We ran r2SCANh on TlAgCdS2 (P2/c) (in the KAgCdS2 lattice) and found that its theoretical smallest direct gap is 2.836 eV.
We ran DFT-PBEsol on Be5Fe (F-43m) (opposite spins on successive (111) layers) and found that its volume is 8.1 Å³ per atom.
We ran DFT-r2SCAN on CaBeAsH (P3m1) (in the CaBePH lattice) and found that its mean electron mass is 0.54 electron masses.
We ran DFT-r2SCAN on zinc germanium diphosphide (ZnGeP2) (Pmn2_1) and found that its volume is 20.0 Å³ per atom. In the lab, ZnGeP2 (I-42d) shows a volume of 20.05 Å³/atom (diffraction).
When S (P21/c) is calculated with rev-vdW-DF2, the theoretical band gap is 1.88 eV. When S (orthorhombic, Fddd) is measured, the band gap is 2.6 eV.
We ran DFT-PBEsol on Bi2MoO6 (Aea2) and found that its volume is 13.8 Å³ per atom. As measured, Bi2MoO6 (Pca21) has a volume of 13.59 Å³/atom (diffraction).
We ran DFT-HSE06 on MoIr3Pt2 (C2/m) and found that its energy of formation is -0.13 eV per atom.
We ran DFT-HSE06 on Mg4Hf4Cu3AgAu4 (P-43m) (remark: doubtful: it includes the strain energy of another functional's geometry) and found that its energy of formation is -0.36 eV per atom.
We ran SOGGA11 on Cd6S2SeTe3 (P3m1) and found that its theoretical smallest direct gap is 1.081 eV.
We ran PET-OMAD-S (machine-learned potential) on TiMo2Si3Ge3 (C2) (+2.4% uniaxial strain along [010], other dimensions held) and found that its energy relative to the unstrained cell is 7.179 meV/atom and its uniaxial stress, positive in tension is 6.488 GPa.
When gallium monosulfide (GaS) (Pnnm) (relaxed from P21/c) is calculated with DFT-PBEsol, the volume is 20.0 Å³ per atom. Experimentally, GaS (P63/mmc) has a volume of 21.57 Å³/atom (diffraction).
When tungsten(IV) selenide (WSe2) (Pa-3) (pressurized to 8 GPa) is calculated with OFR2 (remark: doubtful: it includes the strain energy of another functional's geometry), the enthalpy relative to the P-6m2 structure is 543.4 meV/atom.